AlB₄As₅ in R3m, No. 160 by PBEsol -> density 4.847 g/cm³, mean distance to the nearest neighbour 2.101 Å, lattice constant a 3.471 Å, lattice constant c 43.81 Å, mean distance from the As site to its first shell of neighbours 2.103 Å
Ti₂ZnCuO₆ in R3, No. 146 by PBE+U (remark: doubtful) -> net moment 0.10 μB per atom
Mg2Sn2SiO8 in C2/m by PBE -> mean distance from the Si site to its 6 nearest neighbours 1.886 Å
MoWSSe₃ in P3m1, No. 156 by HSE06@PBE -> computed smallest direct gap 1.811 eV
WZr₂SiO₈ in R3m, No. 160 by PBEsol -> energy of formation -2.60 eV per atom
Sn₂ThO₆ in P3̄1m, No. 162 by PBEsol -> bulk modulus 167 GPa
VHf₃O₈ in C2/m, No. 12, under uniaxial strain of +3% in the [010] direction by PBEsol -> largest spin moment on one atom 0.799 μB, energy relative to the unstrained cell 9.588 meV/atom, uniaxial stress, positive in tension 8.764 GPa
CoRu₂Ta in P4/mmm, No. 123 by PBEsol -> volume 13.5 Å³ per atom
InBiS₃, 2D form by SevenNet-0 (machine-learned potential) -> mean in-plane Young's modulus of the sheet 46.83 N/m
CaTiO2S in P4/mmm by PBE (remark: without LO-TO splitting) -> top optical phonon 420 cm⁻¹
WTa in Cmmm, No. 65 by PBE -> volume 17.0 Å³ per atom
ZnNaCO₃F in P6̄m2, No. 187 by PBE -> mean electron mass 0.42 electron masses
Rh₃Nb in Pm3̄m, No. 221, at a pressure of 7.5 GPa by LDA -> computed band gap 0.00 eV
PbTiO2Se in P4/mmm, on the lattice of PbTiO2S by r²SCAN -> lowest optical phonon at the zone centre (negative if imaginary) -299.8 cm⁻¹
Mo₃TiN₄ in P2/m, No. 10 by PBEsol -> density of states within about 0.2 eV of the Fermi level 0.408 states/eV per atom
ZrAs in F4̄3m, No. 216 by PBE -> computed band gap 0.00 eV [observed: ZrAs (P63/mmc): band gap = 0 eV (metallic, no gap)]
Pt in Fm3̄m, No. 225 by LAK -> density of states within about 0.2 eV of the Fermi level 1.853 states/eV per atom, mean Fermi velocity 3.994 10⁵ m/s, shear modulus (Hill average) 33.21 GPa, Young's modulus (Hill average) 94.61 GPa, elastic constant C11 249.1 GPa, elastic constant C12 187.9 GPa [observed: shear modulus = 60.9 GPa (annealed), Young's modulus = 173 GPa (293 K, 99.9% Pt), C11 = 346 GPa (single crystal), C12 = 250.7 GPa (fcc, 298 K)]
PbTaS₂ in P6₃/mmc, No. 194 by LDA -> bulk modulus 88 GPa
AlVFeO₄ in Imma, No. 74 by PBE+U -> energy of formation -2.59 eV per atom
SnSiCS, 2D form by rev-vdW-DF2 (remark: doubtful) -> ionization potential 4.78 eV
AlAuNBr in R3m, No. 160 by vdW-DF-cx -> density of states within about 0.2 eV of the Fermi level 0.450 states/eV per atom, mean Fermi velocity 2.953 10⁵ m/s
GeSb2SeTe3, sheet, +2% uniaxial strain along a shortest lattice vector, other dimensions held by PBE -> energy relative to the unstrained cell 2.125 meV/atom, uniaxial stress, positive in tension 1.562 N/m
Y2PTe2S in P-3m1 by r²SCAN -> density of states within about 0.2 eV of the Fermi level 1.001 states/eV per atom
ScInN₂ in I4̄2d, No. 122 by PET-MAD-S 1.6 (machine-learned potential) -> elastic Debye temperature 415.4 K
MoWSe₄, 2D form by PBE0@PBE -> computed band gap 2.68 eV
Hf₂BaSrO₆ in P4/mmm, No. 123 by SevenNet-0+D3(BJ) (machine-learned potential) -> energy of formation -3.50 eV per atom
Pt₂Cu₃La in P6/mmm, No. 191, under uniaxial strain of +1.6% in the [11̄00] direction by PET-OMat-S (machine-learned potential) -> volume 17.3 Å³ per atom
NbTaN₂ in P6̄m2, No. 187, +1% equibiaxial strain in (112̄0) by PBE -> computed band gap 0.00 eV
SnGe₇Te₈ in Cm, No. 8 by rVV10 -> lowest optical phonon at the zone centre (negative if imaginary) 25.67 cm⁻¹
Ti₅Si₃C in P6₃/mcm, No. 193, +1% equibiaxial strain in (0001) by PBEsol -> strain normal to the (0001) plane -0.518 %
W₃MoTe₈, 2D form by HSEsol -> electron affinity 3.48 eV
Ga₂InAlO₆ in P3̄m1, No. 164, +1% equibiaxial strain in (0001) by PBEsol (remark: doubtful) -> hole mass (harmonic mean over directions) 1.917 m_e